Calculated properties

[r2SCAN] TiAl3 [Pmmm]: average DOS within approximately ±0.2 eV of the Fermi level = 0.483 states/eV per atom, polycrystalline shear modulus in the Voigt-Reuss-Hill approximation = 76.87 GPa, aggregate Young's modulus Y (VRH) = 186.4 GPa, Voigt-Reuss-Hill Poisson ratio ν_VRH = 0.212, polycrystalline longitudinal elastic wave velocity vl = 7.934 km/s, polycrystalline shear wave velocity = 4.795 km/s [experiment: TiAl3 (tI8, I4/mmm): shear modulus 93 GPa (polycrystal, average of single-crystal constants); TiAl3 (I4/mmm): Young's modulus 215 GPa, Poisson's ratio 0.196 (ultrasonic pulse echo)]